Calculations on 4H-silicon (+3% isotropic strain within the (11-20) plane) with DFT-PBE yield a volume of 21.4 Å^3/atom. As measured, unstrained Si (Fd-3m) has a volume of 20.02 Å³/atom (diffraction).

With GLLB-SC, we obtain for germanium difluoride (P212121, orthorhombic) (+0.5% isotropic strain within the (100) plane) a calculated band gap Eg of 6.34 eV.

With DFT-PBE, we obtain for Mg5ZnO6 (P31m, trigonal) (+3% isotropic strain within the (10-10) plane) a calculated band gap Eg of 2.89 eV.

With SevenNet-0 (machine-learned potential), we obtain for Ti4W2CN (P-3m1) a heat of formation of -0.72 eV per atom.

With revPBE, we obtain for LaYAl2O6 (P-3m1, trigonal) a CBM effective mass of 0.41 m₀.

Calculations on CaMgHf2P4 (P4/mmm, tetragonal) with DFT-r2SCAN (remark: without LO-TO splitting) yield a highest optical phonon frequency at Γ of 415 1/cm.

With r2SCAN0, we obtain for KAlHf2O6 (Amm2, orthorhombic) a calculated band gap Eg of 5.53 eV.

With PET-OMAD-S (machine-learned potential), we obtain for Pt3CoSi4 (P21/m, monoclinic) (+3% biaxial strain parallel to (010), zero out-of-plane strain) a strain energy of 30.38 meV atom⁻¹ and a mean in-plane normal stress in the tension-positive convention of 10.75 GPa.

With DFT-r2SCAN, we obtain for C15 MgZn2 (Fd-3m) a frequency of the lowest Γ-point optical mode (negative values denote imaginary frequencies) of 84.81 1/cm.

With DFT-r2SCAN, we obtain for hexagonal close-packed titanium (-0.8% isotropic strain within the (0001) plane) a frequency of the lowest Γ-point optical mode (negative values denote imaginary frequencies) of 145.9 1/cm.

With DFT-PBE, we obtain for Ba2SrZr2SnO9 (P3m1) (-2% biaxial strain in the (0001) plane) a lattice parameter a of 5.818 Å, a c lattice constant of 7.372 Å, a mass density of 6.205 g/cm^3, an average nearest-neighbor distance of 2.241 Å, a smallest first-neighbour distance of strontium of 2.898 Å and a longest Sr–X distance (X = first-shell neighbor) of 3.007 Å.

With DFT-PBE, we obtain for Ca3CSe (Pm-3m, cubic) (keeping the Ca3CTe lattice) a calculated band gap Eg of 0.00 eV.

Calculations on InAlO3 (R32, rhombohedral) (+2% isotropic strain within the (10-10) plane) with DFT-PBEsol yield a strain energy of 7.810 meV atom⁻¹ and a mean in-plane normal stress in the tension-positive convention of 6.131 GPa.

Calculations on Cd5S2Se2Te (I-4m2) with PET-OMAD-S+D3(BJ) (machine-learned potential) yield a heat of formation of -0.50 eV per atom.

With PBEsol+D3, we obtain for ordered Cd0.5Zn0.5Te (P3m1, trigonal) (+0.75% isotropic strain within the (0001) plane) a frequency of the lowest Γ-point optical mode (negative values denote imaginary frequencies) of 28.05 1/cm.

With DFT-PBEsol, we obtain for Pt2AuAg (C2/m, monoclinic) (shear strain of +3.38% between the [100] and [010] directions) an average nearest-neighbor distance of 2.776 Å, a smallest first-neighbour distance of gold of 2.777 Å and a longest Au–X distance (X = first-shell neighbor) of 2.875 Å.

Calculations on Li3AlAs2Mo2O14 (P-1) (+2.4% uniaxial strain along [001]) with DFT-PBE yield a volume of 11.8 Å^3/atom. In experiments on unstrained Li3AlAs2Mo2O14 (P-1), the volume is 11.31 Å³/atom (298 K, diffraction).

Calculations on TiVCN (R3m) with r2SCAN+rVV10 yield a calculated band gap Eg of 0.00 eV.

Calculations on HgIn2As2Br2 (C2) (+1.12% shear strain between [001] and [010]) with HSE06@PBE yield a calculated band gap Eg of 1.79 eV.

Calculations on MoSiC2 (P3m1) (+2.4% biaxial strain in the (10-10) plane, other dimensions held) with DFT (LDA) yield an average nearest-neighbor distance of 1.928 Å, a smallest first-neighbour distance of carbon of 1.885 Å and a longest C–X distance (X = first-shell neighbor) of 2.143 Å.

With DFT (LDA), we obtain for hcp Tm (P63/mmc) (+3% biaxial strain in the (0001) plane) a volume of 29.7 Å^3/atom. In experiments on unstrained Tm (P63/mmc), the volume is 30.27 Å³/atom (diffraction).

With DFT-PBEsol, we obtain for Cu2SeTe (P-6m2) a volume of 18.1 Å^3/atom.

Calculations on NaInH4 (R-3m, rhombohedral) with revPBE (remark: doubtful: it includes the strain energy of another functional's geometry) yield a heat of formation of 0.31 eV per atom.

With DFT-PBEsol, we obtain for A15 Zr3Au (+2% isotropic strain within the (110) plane) an electronic density of states near the Fermi level (within about 0.2 eV) of 1.101 states/eV per atom.